First-principles data

At the HSE06 level, ReSn11O24 (Pmmm) shows a calculated electronic band gap of 1.13 eV.
According to r²SCAN, Co6Fe (C2/m) has a magnetic moment of 2.05 Bohr magnetons per atom.
At the r²SCAN level, ThDy2Si4 (Immm) shows a V/N of 21.0 Å³ per atom.
At the r2SCAN+rVV10 level, Ge3As2Se6 (R-3m) shows a density ρ of 5.67 g/cm3, an energy above the convex hull of competing phases of 107 meV atom⁻¹ and a crystal binding energy relative to isolated atoms of 3.26 eV atom⁻¹.
At the HSE06 level, MoSr3O6 (R-3) shows an enthalpy of formation of -2.64 eV atom⁻¹.
According to r2SCAN+rVV10, Sc3C (P-3m1) has a K0 of 79 GPa.
At the r²SCAN level, Zn2V2O7 (P-1) (no spin) shows a V/N of 12.8 Å³ per atom. Experiment gives Zn2V2O7 (C2/m) a volume of 12.71 Å³/atom (diffraction).
At the r²SCAN level, Ir2MgSc (P4/mmm) shows a magnetic moment of 0.00 Bohr magnetons per atom.
According to the study of a defect (r2SCAN+rVV10, against HSE06's band edges), interstitial H in Ag2MgGeSe4 (Pc) has a ΔEf of the defect at midgap under optimal growth conditions for its formation of 1.40 eV.
According to r2SCAN+rVV10, NiPb15S48 (P1) has a density ρ of 4.79 g/cm3, an energy above the convex hull of competing phases of 95 meV atom⁻¹ and a crystal binding energy relative to isolated atoms of 3.35 eV atom⁻¹.
At the r²SCAN level, the (10-10) surface of TiV8W3 (P3m1) shows a specific surface energy of 3.03 J/m².
At the r²SCAN level, Ba7Zn8HfC8O24F16 (P1) shows a magnetic moment of 0.00 Bohr magnetons per atom.
According to r²SCAN, a neutral vacant Se site (Vac_Se) in PdCuKSe5 (P21/m) has a net moment change per monovacancy (ΔM_vac) of 0.00 μ_B.
According to PBEsol, B20 RuGe (P213) has a G-modulus of 90 GPa and an E of 234 GPa.
According to r²SCAN, PdLa5Se4 (I4/m) has a calculated electronic band gap of 0.00 eV.
At the r²SCAN level, Ir2Mn (Cmmm) shows a V/N of 13.8 Å³ per atom.